First-principles data

Compound  Symmetry  System  Functional  Remark  Result  measured
monoclinic Li₂MgZrSe₂S₂  #10  -  PET-MAD-S 1.6 (machine-learned potential)  -  bulk modulus 50 GPa  -
tetragonal Cu₄Zn₃  #139  -  rMS-RPBEl  -  density of states within about 0.4 eV of the Fermi level 0.261 states/eV per atom  -
tetragonal TiFe₂Al₅  #139  -  EAM (force field)  -  volume 15.8 Å³/atom  -
tetragonal La₈Zn(1 1 0) surface  #139  15.1-Å-thick slab  r2SCAN+SOC  -  work function 2.89 eV  -
cubic BaSrAgBi(1 1 0) surface  #216  11.5-Å-thick slab  HSE06  -  ionization energy 2.99 eV  -
cubic SmN (samarium(III) nitride)  #225  -  HSE06  doubtful: the run may have ended in a false, metastable or unconverged electronic or spin state  volume 16.4 Å³/atom  volume 16.08 Å³/atom (diffraction)
WMo3S7Te  Pm  neutral Te interstitial, 24-atom cell  r2SCAN+D3(BJ)  doubtful: the cells may differ in a second way, such as a distortion that only some of them made, so their differences needn't come from the stated change  computed widest gap near the Fermi level 0.322 eV; computed gap between filled and empty levels 0.322 eV  -
Ba5CaMg4  P4/mmm  (101) surface, 12.6 Å film  LDA  doubtful: it includes the strain energy of another functional's geometry  surface energy 0.79 J/m2  -
monoclinic RuPS  #14  -  HSE06  -  computed widest gap near the Fermi level 1.336 eV; computed gap between filled and empty levels 1.336 eV  -
Y2Au4ZnGa3  C222  Ni substituting for Au (site 2 of 3), 1 in 12  PBEsol  -  density of states within about 0.4 eV of the Fermi level 0.502 states/eV per atom  -
monoclinic In₈Te₃Se₂S₃  #8  neutral Te vacancy (site 1 of 3), 48-atom supercell  HSE06  -  density of states within about 0.4 eV of the Fermi level 0.251 states/eV per atom  -
tetragonal MgCdZn₂O₄  #82  As substitutional on O, 1 in every 16 substituted  r²SCAN  doubtful  net spin moment of the cell 0.333 μB; largest spin moment on one atom 0.112 μB  -